Calculated properties

| crystal | symmetry | case | theory | remark | result | experiment |
|---|---|---|---|---|---|---|
| SrIrNi | Imma, orthorhombic | Ag_Ir, substitution level 1/12 | DFT-r2SCAN | - | a-axis length 5.347 Å; length of lattice vector b 5.344 Å; lattice parameter c 7.532 Å; average nearest-neighbor distance at the 6-coordinate dopant site 2.755 Å; per-atom volume change ΔV/V0 0.745 % | - |
| Ni5Cu3In4 | P3m1, trigonal | Pt_Cu (next to 5 In and 9 Ni), substitution level 1/9 | r2SCAN+rVV10 | - | average DOS within approximately ±0.4 eV of the Fermi level 0.537 states/eV per atom | - |
| (010) Rb4Au2O surface | C2/m, monoclinic | film 8.7 angstroms in thickness | DFT-PBEsol | - | IP 2.70 eV | - |
| (100) Au8Ag3 surface | C2/m, monoclinic | film 4.4 angstroms in thickness | DFT-PBEsol | doubtful | WF 5.14 eV | - |
| (100) tetragonal double perovskite Sr2ZnWO6 surface | - | film 5.5 angstroms in thickness | DFT (LDA) | - | conduction band minimum below the vacuum level 1.85 eV | - |
| (001) Zn2WO4 surface | C2/c, monoclinic | film 8.7 angstroms in thickness | DFT-r2SCAN | doubtful: the cells may differ in a second way, such as a distortion that only some of them made, so their differences needn't come from the stated change | conduction band minimum below the vacuum level 3.52 eV | - |
| IrAl2O6 | P42/mnm, tetragonal | Hg_Al, substitution level 1/8 | DFT-r2SCAN | - | a-axis length 4.438 Å; lattice parameter c 8.975 Å; average nearest-neighbor distance at the 6-coordinate dopant site 2.132 Å; per-atom volume change ΔV/V0 3.826 % | - |
| TaSnS4 | C2/m, monoclinic | 2D form, 5L | DFT (LDA) | - | WF 5.97 eV | - |
| NbCrPt6 | P4/mmm, tetragonal | Cr-site vanadium, substitution level 1/4 | DFT-r2SCAN | - | average DOS within approximately ±0.4 eV of the Fermi level 0.665 states/eV per atom; spin polarization near the Fermi level 47.34 %; net μ_spin per cell 13.17 μB; maximum spin magnetic moment on a single atom 3.625 μB | - |
| ScNiSn | P-62m | (10-10) surface, 12.3 Å film | BEEF-vdW | doubtful: it includes the strain energy of another functional's geometry | γ_surf 1.42 J m⁻² | - |
| Ba2MgP2 | Cmc21 | (100) surface, 8.9 Å film | DFT-HSE06 | - | γ_surf 0.82 J m⁻² | - |
| V4InC2As | P-6m2 | (11-20) surface, 4.5 Å film | HISS | - | theoretical electronic band gap 0.00 eV | - |
| SrAg3Ga9 | P-1, triclinic | neutral V_Ga (10-fold site), 26-atom cell, μi = μi(pure element) | DFT-r2SCAN | - | formation energy E_f -0.32 eV | - |
| (001) FePt2 surface | I4/mmm, tetragonal | film 11.3 angstroms in thickness | HSE12s | - | theoretical electronic band gap 0.00 eV | - |
| defect chalcopyrite HgAl2S4 | - | neutral Hg_S, 35-atom cell, μi = μi(pure element) | DFT (LDA) | doubtful: it includes the strain energy of another functional's geometry | formation energy E_f 3.86 eV | - |
| (100) NpPd2Si2 surface | I4/mmm, tetragonal | film 4.0 angstroms in thickness | MS-B86bl | not the ground state | WF 3.98 eV | - |
| A15 Nb3Ga | Pm-3n, cubic | - | MS2 | - | average DOS within approximately ±0.4 eV of the Fermi level 1.239 states/eV per atom | - |
| TiPo | P63/mmc | (11-20) surface, 3.7 Å film | TM | - | theoretical electronic band gap 0.00 eV | - |
| (11-20) Ag2Cu4Al surface | R3m, rhombohedral | film 6.8 angstroms in thickness | DFT-PBEsol | - | WF 4.36 eV | - |
| K3NaNb4O12 | Im-3m, cubic | - | DFT-PBEsol | doubtful | mh* (harmonic average over directions) 1.481 mₑ | - |
| Ca3MnN3 | Cmcm | C substituting for N (5-fold site), 1 in 12 | SevenNet-l3i5 (machine-learned potential) | - | substitution energy E_sub 2.04 eV | - |
| Hf2ZrC2N | P-3m1 | neutral N-on-C antisite, 24-atom cell | DFT-r2SCAN | - | average outward displacement of the defect's nearest neighbors 0.009 Å; maximum atomic displacement in the host lattice 0.024 Å | - |
| MgCu2SiS4 | I-42m, tetragonal | - | DFT-HSE06 | - | average volume per atom 18.9 Å³/atom | MgCu2SiS4 (Pmn21): volume = 18.83 Å³/atom (293 K, diffraction) |
| Cs2IrFCl5 | I4mm | - | DFT-PBEsol | - | total magnetic moment per atom 0.11 μ_B/atom | - |